Computed values

[DFT (LDA)] Zn4SO3 in P-43m: E_form = -1.42 eV/atom
[PBE0@PBE] t-HfO2, (1 0 0) face, 10.8 Å film: theoretical smallest valence-to-conduction band gap at the same k-point = 6.399 eV [measured: bulk HfO2 (monoclinic, P21/c): smallest direct gap 5.61 eV (powder, 300 K, diffuse reflectance)]
[DFT (LDA)] Cs3OCl in Pnma, (010) surface, 6.7 Å film (remark: doubtful: it includes the strain energy of another functional's geometry): γ_surf = 0.35 J/m2
[DFT (r2SCAN)] B2 CoAl in Pm-3m, (1 1 0) face, 12.0 Å film: average DOS within approximately ±0.2 eV of the Fermi level = 0.459 states/eV per atom
[DFT-PBEsol] HfZrC2 in R-3m, (10-10) surface, 5.7 Å film: work function = 3.96 eV
[DFT-PBE] clinopyroxene MgGeO3: a-axis length = 9.751 Å, b-axis length = 9.083 Å, lattice constant c = 5.243 Å, density = 4.225 g/cc, average nearest-neighbor distance ⟨dNN⟩ = 1.830 Å, conventional unit-cell parameter β = 101.1 deg [measured: a = 9.604, b = 8.937, c = 5.16 Å (298 K, X-ray powder diffraction, on the paper's own axes); MgGeO3 (ilmenite, R-3): density 4.97 g/cm³]
[DFT (LDA)] hcp Mg in P6_3/mmc: mean atomic volume = 21.5 Å³ per atom [measured: volume 23.79 Å³/atom (diffraction)]
[DFT-PBEsol] In5N2P2As in I-4m2, (100) surface, 7.9 Å film: work function = 4.69 eV
[PET-OMat-S+D3(BJ) (machine-learned potential)] GaAl5P2Sb4 in Cm, neutral Ga self-interstitial (Ga_{i}), 36-atom cell, from the pure elements: defect formation enthalpy ΔHf = 1.05 eV
[DFT-PBE] InGaTe2 in R-3m, (11-20) face, 6.3 Å film (remark: doubtful: it includes the strain energy of another functional's geometry): γ_surf = 0.24 J/m2
[RPBE] Al2PAs in R3m, (11-20) face, 15.8 Å film: valence band maximum below the vacuum level = 5.41 eV
[DFT (LDA)] MnRhP4 in P2/m: a-axis length = 5.023 Å, b-axis length = 2.766 Å, lattice constant c = 5.712 Å
[DFT (r2SCAN)] In3PAsSb in Imm2, (1 0 0) face, 10.9 Å film: γ_surf = 0.54 J/m2
[DFT-PBEsol] CoCu in P-6m2, (11-20) face, 7.4 Å film (remark: doubtful): near-EF spin polarization = -70.00 %
[RPBE] epsilon-Ti2N, (0 0 1) face, 4.6 Å film: work function = 2.71 eV
[PBE0] Sc2YInO6 in R3 (remark: doubtful: it includes the strain energy of another functional's geometry): ΔH_mix relative to ScInO3 (R32) and ScYO3 (R32) = -2.928 meV per atom
[DFT-PBEsol] GeSiCSn in P3m1: mean atomic volume = 18.4 Å³ per atom
[DFT-PBE] Mg3ZnO4 in P4/mmm, (1 1 0) face, 4.3 Å film: valence band maximum below the vacuum level = 4.93 eV
[DFT (LDA)] HfZrO4 in P21/m (remark: doubtful: it includes the strain energy of another functional's geometry): E_form = -3.93 eV/atom
[rSCAN] CaB6 in Pm-3m (remark: doubtful: it includes the strain energy of another functional's geometry): E_form = -0.47 eV/atom [measured: formation enthalpy -28.6 kcal/mol (298 K)]
[DFT (r2SCAN)] TiNbSi4 in Amm2, neutral Nb on the Ti site (Nb_{Ti}), 30-atom cell: average DOS within approximately ±0.4 eV of the Fermi level = 0.384 states/eV per atom
[rev-vdW-DF2] SnBiSbS4 in R3m, nanosheet, 2 layers (remark: doubtful): electron affinity = 5.50 eV
[WC] Co2Al5 in C2/m, (100) surface, 4.2 Å film: work function = 4.22 eV
[hybrid DFT (HSE06)] TiBrCl in P4/nmm, (1 0 0) face, 11.5 Å film: electron affinity = 3.14 eV